Ti2FePdSb2 in I-42d by PET-OMAD-S (machine-learned potential) -> V/N 17.8 Å3/atom
intermetallic Cu3ZnAl2 in #74, -1.2% biaxial strain in the (001) plane by DFT-PBEsol -> density of states N(E) averaged over approximately E_F ± 0.4 eV 0.192 states/eV per atom, ΔE vs. the undeformed cell 3.342 meV per atom, average in-plane stress (σ_xx + σ_yy)/2 (tensile > 0) -3.331 GPa
intermetallic FeMnNi3 in #63, at 10 GPa by DFT (LDA) -> net magnetic moment μ 1.59 μ_B/atom
Ag4SiGeS6 in #8, at 8 GPa by DFT-r2SCAN -> first-shell Ag bond distance (max.) 2.647 Å, ΔV/V -13.12 %
barium strontium aluminum sulfide (BaSrAl4S8) in #21, +1% biaxial strain in the (100) plane by DFT-HSE06 -> V/N 25.2 Å3/atom
Hf2ZrSiO8 in #35 by DFT-r2SCAN -> density ρ 7.419 g/cm³, avg. NN distance r_NN 1.917 Å, lattice parameter a 6.605 Å, b-axis length 6.605 Å, lattice parameter c 6.200 Å, average Zr-site bond length (6 nearest neighbors) 2.090 Å
C6H2F4O2 in #14, at 2 GPa by rVV10 (remark: doubtful) -> harmonic mean of the directional hole effective masses 6.365 m_e
intermetallic InTaNi2 in #123 by DFT-PBEsol -> bulk modulus B 158 GPa
barium nickel fluoride (Ba2NiF6) in #164 by PBEsol+U (remark: doubtful) -> conduction-band effective mass 4.52 m_e
indium selenide (In2Se) in #12, +1.2% biaxial strain in the (100) plane by WC -> density of states N(E) averaged over approximately E_F ± 0.2 eV 0.155 states/eV per atom
Ba4AgAu2Bi in R3m, R3m order with 75% unlike pairs by r2SCAN+SOC (remark: doubtful: it includes the strain energy of another functional's geometry) -> energy relative to the R-3m ordering -0.554 meV per atom
intermetallic NiAgRu3 in #8 by MACE-MPA-0 (machine-learned potential) -> bulk modulus B 196 GPa
Cd6SnS3Se4 in Cm by DFT-r2SCAN -> lattice parameter a 17.32 Å, b-axis length 3.996 Å, lattice parameter c 9.772 Å, density ρ 6.380 g/cm³, avg. NN distance r_NN 2.762 Å, interaxial angle β in the conventional cell 112.0 deg
strontium platinum silicide (SrPtSi3) in #107 by DFT-r2SCAN -> formation energy from the elements -0.69 eV atom⁻¹
Gd2HgPtAl8Ge4 in #12 by DFT-PBEsol -> density of states N(E) averaged over approximately E_F ± 0.4 eV 0.638 states/eV per atom, spin polarisation in the vicinity of the Fermi level -62.29 %, max. atomic spin moment m_s 6.946 μ_B
TiCoGe in P63mc by DFT-HSE06 -> formation energy from the elements -0.40 eV atom⁻¹
tantalum niobium chromium nitride (TaNb2Cr2N5) in #44, at 15 GPa by DFT-HSE06 -> net magnetic moment μ 0.47 μ_B/atom
hexagonal β-CuCNS by DFT-r2SCAN -> V/N 16.9 Å3/atom [expt.: CuCNS (Pbca): volume = 16.53 Å³/atom (diffraction)]
coesite (SiO2) in #15, -0.8% biaxial strain in the (010) plane by DFT-r2SCAN -> conduction-band effective mass 0.48 m_e [expt.: SiO2 (amorphous): electron mass = 0.5 m_e (film, tunnelling effective mass, thermally grown thin oxide, Fowler-Nordheim tunnelling)]
intermetallic Hf2Ta3Al6 in #65 by DFT-r2SCAN -> V/N 17.1 Å3/atom
calcium chromium fluoride (CaCrF6) in #225, on the lattice of CaTiF6 by OFR2 -> density of states N(E) averaged over approximately E_F ± 0.2 eV 0.939 states/eV per atom, spin polarisation in the vicinity of the Fermi level 100 %, max. atomic spin moment m_s 1.928 μ_B
As3N5 in #15, at 20 GPa by SCAN -> harmonic mean of the directional hole effective masses 0.939 m_e
Hg7Se5Te2 in #160, +1.5% biaxial strain in the (0001) plane, other dimensions held by DFT-r2SCAN -> avg. NN distance r_NN 2.721 Å, minimum distance from Te to its nearest neighbors 2.822 Å, first-shell Te bond distance (max.) 2.864 Å
Ti2Mo2Ru in I4/mmm, +2.4% uniaxial strain along [100] by MACE-MPA-0 (machine-learned potential) -> ΔE vs. the undeformed cell 9.402 meV per atom, σ (uniaxial, tension positive) 8.059 GPa